farringtonite Mg3(PO4)2 (P21/c): calculated and measured properties

Volume: calculated: DFT-PBEsol 12.32 Å³/atom; hybrid DFT (HSE06) 12.3 Å³/atom; PET-MAD (a learned potential that was trained on r2SCAN), at its own relaxed structure and not DFT's 12.16 Å³/atom; DFT (LDA) 11.79 Å³/atom; PET-OMATPES (a learned potential that was trained on r2SCAN), at its own relaxed structure and not DFT's 12.11 Å³/atom; SevenNet-0 (machine-learned potential) 12.67 Å³/atom; PBE+D3(BJ) 12.32 Å³/atom; DFT-PBE 12.62 Å³/atom; MS2 12.16 Å³/atom; LAK 12.12 Å³/atom; rVV10 12.46 Å³/atom; DFT (r2SCAN) 12.18 Å³/atom; PBE0 12.29 Å³/atom; HSEsol 12.02 Å³/atom | measured: 12.18 Å³/atom (diffraction); 10.99 Å³/atom (diffraction); 12.24 Å³/atom (296 K, diffraction)
Density: calculated: r2SCAN+rVV10 2.79 g/cm³; DFT-PBE 2.661 g/cm³; hybrid DFT (HSE06) 2.73 g/cm³; DFT (r2SCAN) 2.76 g/cm³ | measured: 2.74 g/cm³ (monoclinic); 2.76 g/cm³ (farringtonite, calculated from X-ray cell)
Bulk modulus: calculated: r2SCAN+rVV10 85 GPa; DFT (r2SCAN) 82 GPa | measured: 81.6 GPa (chopinite (Mg-sarcopside), Mg3(PO4)2-II, powder, 300 K, synchrotron energy-dispersive XRD)
Formation energy: calculated: MS2 -2.713 eV/atom; hybrid DFT (HSE06) -2.754 eV/atom; DFT (r2SCAN) -2.855 eV/atom; vdW-DF-cx -2.705 eV/atom; DFT (LDA) -2.95 eV/atom; SCAN -2.901 eV/atom; revPBE+D3 -2.561 eV/atom; PBE0 -2.762 eV/atom; PET-OMat (a learned potential that was trained on PBE), at its own relaxed structure and not DFT's -2.633 eV/atom; RPBE -2.472 eV/atom; HSEsol -2.825 eV/atom; DFT-PBE -2.621 eV/atom; SevenNet-0 (machine-learned potential) -2.672 eV/atom; DFT-PBEsol -2.694 eV/atom | measured: -3780 kJ/mol, or -3.014 eV/atom (formation enthalpy, powder, 298 K, tabulated thermochemical value)